DFT results

Sr3Au3Sb4 [I-43d] | GGA-PBE | magnetic moment 0.00 μB/atom
WMoCr2Rh6 [Amm2], no spin | r²SCAN | volume 13.6 Å³/atom
thallium cobalt trichloride [R-3c] | r2SCAN+U | formation energy -1.10 eV/atom
Na3Ni2RuO6 [C2/m] | r2SCAN+U | formation energy -1.55 eV/atom
La2Rh3Ge5 [Ibam] | r²SCAN | volume 18.9 Å³/atom
Zr3Si [Pm-3n] | r²SCAN | computed band gap 0.00 eV [observed: Zr3Si (Ti3P type, P42/n): band gap 0 eV (a metal, no gap)]
KSi2O4Cl [R-3m] | r2SCAN+rVV10 | volume 19.5 Å³/atom
LiBe2CrO4 [R3m] | r2SCAN+U | largest atomic moment 2.34 μB | magnetisation 0.00 T | lead of parallel spins over the best other order -117 meV per magnetic atom
Zr2Mn2TlAl [Cmcm] | GGA-PBE | density 8.03 g/cm³ | energy above competing phases 158 meV/atom | cohesive energy 4.37 eV/atom | states at Fermi level 0.66 per eV per atom
potassium cyanamide [C2/m] | r²SCAN | magnetic moment 0.00 μB/atom
Li3GaO3 [Pm-3m] | r2SCAN+rVV10 | computed band gap 2.43 eV
CaMgSn [Pnma] | r²SCAN | volume 26.9 Å³/atom [observed: volume 26.68 Å³/atom (diffraction)]
Cs2CaBr4 [I4/mmm] | HSEsol | magnetic moment 0.00 μB/atom
Mn4As2S [Pmmn] | r²SCAN | largest atomic moment 4.24 μB | magnetisation 0.00 T
rhombohedral BiAlO3 | r²SCAN | density 8.47 g/cm³ | energy above competing phases 53 meV/atom | cohesive energy 5.14 eV/atom [observed: density 8.201 g/cm³ (perovskite, from unit-cell volume)]
Cu2FeCrS4 [I-42m] | r²SCAN | formation energy -0.55 eV/atom
CsCr2F11 [I222] | r2SCAN+U | density 3.13 g/cm³ | energy above competing phases 12 meV/atom
Cs3(NO2)2(N3) [Imm2] | HSE | computed band gap 4.43 eV
lead hexafluorozirconate [Ama2] | GGA-PBE | magnetic moment 0.00 μB/atom
GdPdSb [P63mc] | r²SCAN | density 9.32 g/cm³ | energy above competing phases 43 meV/atom | cohesive energy 4.71 eV/atom | states at Fermi level 0.10 per eV per atom
antimony sulfochloride [Pmc21] | r2SCAN+D4 | formation energy -0.64 eV/atom
LaIrPtSi2 [I4mm] | r²SCAN | formation energy -1.04 eV/atom
Na3H(OH)2 [Cccm] | GGA-PBE | computed least direct gap 3.35 eV
Cr3IrO7F [Amm2] | r²SCAN | volume 10.0 Å³/atom